DFT results

Q: What does DFT-r2SCAN give for RhIr5(110) (Amm2) (6.9 Å thick)?
A: The work function Φ is 5.17 eV.

Task: estimate the DFT-HSE06 result for PrC3O6H3 (R3m) (remark: doubtful).
Answer: calculated widest gap in the density of states around E_F 5.085 eV

Task: estimate the MACE-MPA-0 (machine-learned potential) result for TaSc4P5 (Immm).
Answer: Hill-averaged shear modulus G_H 83.67 GPa, modulus of elasticity (Hill average) 201.2 GPa, highest phonon frequency at q = 0 for the cell used in the calculation 353.9 cm^-1, Voigt-Reuss-Hill Poisson ratio ν_VRH 0.203, longitudinal wave velocity of the polycrystalline aggregate 6.832 km/s and aggregate shear-wave velocity V_S 4.173 km/s

Task: estimate the mBEEF result for L12 Al3Dy.
Answer: electronic DOS in a window of about ±0.2 eV centered on the Fermi energy 1.674 states/eV per atom, mean Fermi velocity ⟨v_F⟩ 1.747 10⁵ m/s, electron spin polarization in an energy window around E_F -82.80 % and maximum atom-resolved spin moment 4.371 μB

Task: estimate the DFT (LDA) result for Pb2GeBr6 (P-31m).
Answer: electron effective mass 0.33 m_0

Q: What does DFT-r2SCAN give for ZnBeS2 (I-42d)?
A: The E_form is -1.09 eV atom⁻¹.

Q: What does PET-MAD-S 1.6 (machine-learned potential) give for WNbHfC3(11-20) (P3m1) (7.9 Å thick)?
A: The surface energy γ is 3.30 J/m².

Q: What does DFT-PBEsol give for a neutral cadmium vacancy (site 1 of 6) in HgCd6Te7 (P1) (28-atom simulation cell)?
A: The calculated widest gap in the density of states around E_F is 0.548 eV and the calculated energy gap between occupied and unoccupied states is 0.000 eV.

Q: What does DFT-PBEsol give for a neutral sodium vacancy in FeAcNaH6 (P3m1) (54-atom simulation cell)?
A: The total magnetization of the cell is 1 μB and the maximum atom-resolved spin moment is 0.188 μB.

Task: estimate the optB88-vdW result for a substitutional chlorine impurity at the sulfur site in Sc5Sb3S (P-31m) (1 of 6 replaced) (remark: doubtful: it includes the strain energy of another functional's geometry).
Answer: ΔE_sub 0.84 eV

Task: estimate the DFT-r2SCAN result for a thin film exposing the (001) face of PtFe2 (roughly 11 Å in thickness, outermost Fe sites occupied by Cu).
Answer: maximum atom-resolved spin moment 3.179 μB

Task: estimate the vdW-DF3-opt1 result for Al3ZnTi2(100) (Cmmm) (3.8 Å thick) (remark: doubtful: it includes the strain energy of another functional's geometry).
Answer: surface energy γ 2.00 J/m²

Task: estimate the DFT-PBEsol result for Mg4IrPtAl2 (P-6m2).
Answer: C33 122.5 GPa, C44 49.60 GPa, Voigt-Reuss-Hill Poisson ratio ν_VRH 0.292, longitudinal wave velocity of the polycrystalline aggregate 5.011 km/s, aggregate shear-wave velocity V_S 2.718 km/s and θ_D from the mean sound velocity 348.0 K

Task: estimate the DFT (LDA) result for VCo6Ge6 (P6/mmm).
Answer: electronic DOS in a window of about ±0.4 eV centered on the Fermi energy 0.860 states/eV per atom, electron spin polarization in an energy window around E_F 1.83 % and maximum atom-resolved spin moment 0.373 μB

Q: What does DFT-HSE06 give for Ni2SrSb2(100) (P4/nmm) (4.5 Å thick)?
A: The calculated VBM–CBM gap is 0.00 eV.

Q: What does PBEsol+DMFT give for AuCo4Ti (F-43m)?
A: The largest persistent d-electron local moment in the paramagnet is 0.669 μB and the largest instantaneous d-shell magnetic moment is 1.630 μB.

Q: What does DFT-PBEsol give for neutral antisite bismuth on the copper sublattice in Y2CuGeBi (P63/mmc) (30-atom simulation cell)?
A: The electronic DOS in a window of about ±0.4 eV centered on the Fermi energy is 0.322 states/eV per atom.

Task: estimate the HSE06+D3(BJ) result for neutral antisite tin on the selenium sublattice (site 2 of 3) in SnHf3Se8 (P2/m) (24-atom supercell, referenced to the pure elements) (remark: doubtful: it includes the strain energy of another functional's geometry).
Answer: formation enthalpy 1.82 eV

Task: estimate the DFT-r2SCAN result for FeCuSb (R-3m).
Answer: electronic DOS in a window of about ±0.4 eV centered on the Fermi energy 0.597 states/eV per atom, electron spin polarization in an energy window around E_F -35.98 % and maximum atom-resolved spin moment 2.424 μB
In the lab, FeCuSb (P4/nmm) shows an ordered moment of 1.5 μB (for Fe, neutron powder diffraction).

Task: estimate the DFT-r2SCAN result for a substitutional aluminum impurity at the gallium site (4-fold site) in Ga2Au2Ba (P4/nmm) (1 of 16 replaced).
Answer: a 4.678 Å, lattice parameter c 10.43 Å, mean distance between the dopant and its 4 nearest neighbours 2.638 Å and change in average atomic volume -0.042 %

Task: estimate the DFT-r2SCAN result for neutral carbon at an interstitial site in SnTi8 (I4/mmm) (27-atom simulation cell).
Answer: max. displacement of host atoms 0.092 Å

Task: estimate the DFT-r2SCAN result for the (110) surface of MgScZr2 (P4mm) (4.5 Å film).
Answer: nearest-neighbor distance averaged over all atoms 2.977 Å, distance between the top and bottom atomic planes of the slab 2.187 Å and closest atom–atom distance 2.943 Å

Q: What does DFT-PBEsol give for Ni7Pd5(100) (C2/m) (17.5 Å thick)?
A: The work function Φ is 5.08 eV.

Q: What does DFT-r2SCAN give for ordered AlP0.25As0.75 (I-42m)?
A: The a is 5.627 Å and the lattice parameter c is 11.25 Å.

Q: What does mBEEF give for a substitutional cobalt impurity at the aluminum site in aluminum(III) oxide (Pbcn) (1 of 16 replaced) (remark: doubtful: it includes the strain energy of another functional's geometry)?
A: The ΔE_sub is 4.70 eV.

Task: estimate the DFT-HSE06 result for a substitutional nickel impurity at the rhodium site in PdRh2Sb (I4/mmm) (1 of 16 replaced).
Answer: electronic DOS in a window of about ±0.4 eV centered on the Fermi energy 0.587 states/eV per atom

Q: What does DFT (LDA) give for a neutral zirconium vacancy in a sheet of zirconium(II) iodide (36-atom simulation cell) (remark: doubtful: the moment doesn't fit the electron count, so bands are partly filled on this k-mesh)?
A: The total magnetization of the cell is 0.574 μB and the maximum atom-resolved spin moment is 0.120 μB.

Task: estimate the DFT-r2SCAN result for Sn3Ni(0001) (P63/m) (4.0 Å thick).
Answer: work function Φ 4.30 eV

Task: estimate the rVV10 result for a substitutional antimony impurity at the selenium site (next to 3 Pt) in PtSn3S6Se2 (P3m1) (1 of 6 replaced).
Answer: ΔE_sub 0.66 eV

Task: estimate the DFT-r2SCAN result for ordered Sr0.25Ca0.75PdP (Pmm2).
Answer: D_calc 5.133 g cm⁻³, nearest-neighbor distance averaged over all atoms 2.609 Å, a 4.227 Å, b 8.175 Å, lattice parameter c 7.090 Å and mean bond length at the Ca site for 10-fold coordination 3.160 Å

Task: estimate the HSE03 result for the (110) surface of W (Pm-3n) (8.0 Å film) (remark: doubtful: it includes the strain energy of another functional's geometry).
Answer: surface energy γ 4.01 J/m²
In experiments on W (Im-3m), the mean surface energy is 2.9 J/m² (crystal-vapour).

Q: What does DFT-r2SCAN give for the (110) surface of MnPd3Al4 (P4/mmm) (10.5 Å film) (remark: doubtful)?
A: The surface energy γ is 1.41 J/m².